According to DFT (LDA), tetragonal MgY2O4 (I4/mmm, tetragonal) (under 2 GPa) has a theoretical band-gap energy of 3.02 eV.

At the rVV10 level, monoclinic Ge2Sb2S5 (Cm, monoclinic) shows a theoretical band-gap energy of 0.42 eV.

At the DFT (LDA) level, Na4B2O5 (C2/c) (+1% biaxial strain in the (100) plane) shows a theoretical band-gap energy of 3.35 eV.

According to DFT-r2SCAN, orthorhombic CuZnAlBi2 (Pmmm, orthorhombic) has a theoretical band-gap energy of 0.00 eV.

At the HSE06@PBE level, monoclinic PdSe2O5 (C2/c, monoclinic) (shear strain of +6.75% between the [001] and [010] directions) shows a theoretical band-gap energy of 2.45 eV.

According to DFT-HSE06, PbSi3O8 (Cmmm) has a theoretical band-gap energy of 3.24 eV.

According to DFT-PBEsol, orthorhombic BaPdS2 (Imma, orthorhombic) has a theoretical band-gap energy of 0.20 eV.

According to HSE06@PBE, MgZnTe2 (P-4m2) (+2.4% biaxial strain in the (110) plane, other dimensions held) has a theoretical band-gap energy of 2.01 eV.

According to DFT-PBEsol, Ta2TiVB4 (P2/m) has a theoretical band-gap energy of 0.00 eV.

At the DFT (LDA) level, β-TiBr3 shows a theoretical band-gap energy of 0.00 eV.

According to HSE06@PBE, tetragonal ordered Hf0.5Zr0.5O2 (P-4m2, tetragonal) ([110] axis strained uniaxially by +1%) has a theoretical band-gap energy of 6.23 eV.

At the DFT-r2SCAN level, MgZnO2 (R-3m) (-0.5% biaxial strain in the (0001) plane) shows a theoretical band-gap energy of 3.62 eV. Experiment gives Mg0.5Zn0.5O (alloy) a band gap of 4.5 eV (film).

According to PBE+D4, orthorhombic ordered InAs0.6Sb0.4 (Imm2, orthorhombic) has a theoretical band-gap energy of 0.00 eV. In experiments on InAs0.6Sb0.4 (random alloy without CuPt ordering, F-43m), the band gap is 0.12 eV (film, 13 K, photoluminescence).

According to PBE0@PBE, cubic CaSiO3 (Pm-3m, cubic) (in the PbSiO3 lattice) has a theoretical band-gap energy of 4.37 eV.

According to DFT-PBEsol, orthorhombic SnBi2Se4 (F222, orthorhombic) has a theoretical band-gap energy of 0.00 eV.

At the HSE06@PBE level, a nanosheet of GaSe (in the GaTe lattice) shows a theoretical band-gap energy of 1.62 eV.

At the DFT-HSE06 level, monoclinic ordered Al0.5In0.5N (Cm, monoclinic) (+1.5% biaxial strain parallel to (001)) shows a theoretical band-gap energy of 2.31 eV. Experimentally, Al0.5In0.5N (alloy, wurtzite, P63mc) has an optical gap of 2.56 eV (film, sputtered on sapphire, degenerate n-type 10^20-10^21 cm-3, Burstein-Moss shifted).

According to HSE06@PBE, SnSi3O8 (C2) has a theoretical band-gap energy of 5.50 eV.

According to HSE06@PBE, HfZrSe4 (Pmmn) has a theoretical band-gap energy of 1.09 eV.

According to DFT-r2SCAN, TaWC2 (C2/m) (-2.25% biaxial strain in the (001) plane) has a theoretical band-gap energy of 0.00 eV.

At the DFT-PBE level, Mn3FeSi4 (R3) (-1% uniaxial strain along [0001]) shows a theoretical band-gap energy of 0.00 eV.

At the DFT-PBE level, a sheet of HgZnCl4 (on the lattice of HgZnBr4) shows a theoretical band-gap energy of 2.45 eV.

At the DFT-PBE level, cubic CaNdZnTaO6 (F-43m, cubic) shows a theoretical band-gap energy of 0.00 eV.

According to HSE06@PBE, tetragonal Sr2ZnN2 (I4/mmm, tetragonal) (+2% biaxial strain parallel to (100)) has a theoretical band-gap energy of 1.57 eV.